Calculated properties

formula; space group; theory; atomic volume [Å³/atom]; experimental value
Ba2AuN; Pbcm; r2SCAN+rVV10; 25.7; -
Mn3Sb2As; Cmcm; r2SCAN; 20.2; -
K2MgGeS4; I-4; r2SCAN; 26.3; -
LiVB4; P6/mmm; r2SCAN; 8.4; -
Cr2CH2; P-3m1; r2SCAN+rVV10; 7.4; -
PuMnH8; P-4n2; r2SCAN; 7.1; -
O3-NaTiO2; -; r2SCAN+U; 11.0; -
Sr2InTaO6; Fm-3m; r2SCAN; 13.7; volume 13.84 Å³/atom (diffraction)
ScFeC; P42/mmc; PBE; 13.1; -
CoO2; P-4m2; r2SCAN+U+rVV10; 11.7; CoO2 (Cm): volume 10.12 Å³/atom (diffraction)
RbCaF3; Pm-3m; r2SCAN; 17.6; volume 17.56 Å³/atom (diffraction)
Cd5Te3Se2; R3m; rev-vdW-DF2; 32.7; -
CuNb2S4; Pnnm; r2SCAN+rVV10; 16.9; -
KHgAs; P4/nmm; r2SCAN; 28.1; KHgAs (P63/mmc): volume 29.24 Å³/atom (diffraction)
WFeB; Pnma; PBE; 10.5; -
FeMo2O4; I41/amd; r2SCAN+U; 12.2; -
NaCu6Sn2; P4/mmm; r2SCAN; 17.0; -
AgRhF6; P-1; r2SCAN; 13.5; -
TiS2; P-3m1; PBE; 22.2; volume 19.14 Å³/atom (diffraction)
RbBiMgPdO6; P6322; r2SCAN+rVV10; 16.8; -
Tb4N2Se3; C2/m; r2SCAN; 23.2; volume 23.02 Å³/atom (diffraction)
ScAlN2; P63mc; HSE06; 11.3; -
NaPdAs; Cmcm; r2SCAN; 19.3; -
NaMgAs; Pnma; HSEsol; 21.3; NaMgAs (P4/nmm): volume 23.18 Å³/atom (diffraction)
LiBaNbS4; I-4; PBE; 27.6; -
Ca5H; R-3m; r2SCAN+rVV10; 33.7; -
URhGa5; P4/mmm; r2SCAN; 18.1; -
Bi2O3; P42/mnm; r2SCAN+rVV10; 16.3; Bi2O3 (P-421c): volume 16.91 Å³/atom (diffraction)
BaMoO3Br2; P3m1; r2SCAN+rVV10; 27.9; -
KNaAs2Te2O12; P-3; r2SCAN+rVV10; 13.2; -
Ni5V2O10F2; P1; r2SCAN+rVV10; 10.6; -
Mn2MoF7; C2; r2SCAN+U; 13.8; -